Calculated properties

Crystal; Symmetry; System; Theory; Remark; Result; observed
Zr3Ge3N8; Imm2; -; r2SCAN+D3(BJ)-ATM; without LO-TO splitting; top zone-centre optical mode 882 cm^-1; -
ScSbGe2Te2; No. 99; -; DFT (r2SCAN); -; DOS within ~0.2 eV of EF 0.450 states/eV per atom; -
MgLaLuO4; No. 107; -; PBE+D3; -; theoretical electronic band gap 2.96 eV; -
MnReS4; P-1; -1.5% uniaxial strain along [001]; PBE+D3(BJ); doubtful; orientationally averaged effective hole mass (harmonic average) 1.402 m_e; -
H2CdGeO4; No. 6; -2% biaxial strain parallel to (001); DFT (r2SCAN); -; theoretical direct band gap 2.159 eV; -
YGdO3; No. 156; -; MACE-MPA-0 (machine-learned potential); -; volume per atom 14.1 Å³ per atom; -
PbSnTi2O6; P4/mmm; on the lattice of PbSnHf2O6; DFT-PBEsol; -; "mean nearest-neighbor separation 2.215 angstrom; mean distance d_avg of the 6 nearest atoms from the Ti site 2.050 angstrom"; -
24R-silicon carbide; -; uniaxial strain ∥ [1-100]: -1.2%; PET-OMAD-S+D3(BJ) (machine-learned potential); -; volume per atom 10.1 Å³ per atom; unstrained SiC (24-layer polytype, R3m): volume 10.37 Å³/atom (diffraction)
zirconium tetrachloride (ZrCl4); No. 13; -2.4% biaxial strain parallel to (001); r2SCAN+rVV10; -; theoretical direct band gap 3.956 eV; -
AgInCuSn; No. 6; P = 0.5 GPa; PBEsol+D3(BJ); -; DOS within ~0.2 eV of EF 0.362 states/eV per atom; -
LiGe2N3; No. 36; -; DFT-PBEsol; -; "theoretical density 4.854 g/cc; mean nearest-neighbor separation 1.865 angstrom; cell parameter a 9.546 angstrom; unit-cell edge length b 5.516 angstrom; c lattice constant 5.046 angstrom; mean distance d_avg of the 4 nearest atoms from the Ge site 1.858 angstrom"; a = 9.552, b = 5.523, c = 5.039 Å (powder, time-of-flight neutron diffraction, on the paper's own axes)
ordered In0.5Ga0.5Sb; No. 156; -; DFT (LDA); -; min. optical phonon freq. at Γ (imag. as negative) 31.85 cm^-1; -
ordered AlP0.5Sb0.5; No. 160; P = 2 GPa; PBE+D3(BJ); -; theoretical direct band gap 0.479 eV; -
CdCu5; No. 191; -; DFT-PBE; -; ΔHf 0.07 eV atom⁻¹; -
CsReN2F2; No. 15; uniaxial strain ∥ [100]: -1%; DFT-PBEsol; -; "strain energy Es 0.586 meV per atom; σ_uniaxial (tensile > 0) -0.705 GPa"; -
HfSnO4; P-4m2; -; DFT-PBEsol; -; "min. optical phonon freq. at Γ (imag. as negative) 37.39 cm^-1; average ε∞ 5.250; directionally averaged long-wavelength refractive index 2.291; signed birefringence (nε − nω) -0.064"; -
K2NiF4-type barium orthoplumbate; -; -; DFT (LDA); -; theoretical electronic band gap 1.25 eV; band gap 1.45 eV (powder, diffuse reflectance)
Pb2SnSe2Te; No. 107; uniaxial strain ∥ [100]: -2.25%; DFT-PBE; -; "strain energy Es 2.519 meV per atom; σ_uniaxial (tensile > 0) -1.124 GPa"; -
CsCl-type ZnLa; No. 221; -; PET-OMat-S (machine-learned potential); without LO-TO splitting; top zone-centre optical mode 113 cm^-1; -
tin disulfide (SnS2); -; sheet, biaxially strained in plane by +0.75%; PET-MAD-S 1.6 (machine-learned potential); -; "strain energy Es 1.336 meV per atom; average in-plane stress (tensile positive) 0.722 N/m"; -
FeCo2Mn; No. 47; -; DFT-PBEsol; -; volume per atom 10.1 Å³ per atom; -
h-BN; P63/mmc; -0.8% uniaxial strain along [1-100]; GFN1-xTB (tight binding); -; volume per atom 9.1 Å³ per atom; unstrained BN (P63/mmc): volume 9.04 Å³/atom (diffraction)
TaNb2CN2; No. 71; uniaxial strain ∥ [010]: +0.5%; DFT-PBEsol; -; volume per atom 10.7 Å³ per atom; -
ordered Na0.5Li0.5CuSe; No. 99; uniaxial strain ∥ [001]: +1.5%; DFT-PBEsol; -; "strain energy Es 0.222 meV per atom; σ_uniaxial (tensile > 0) 0.346 GPa"; -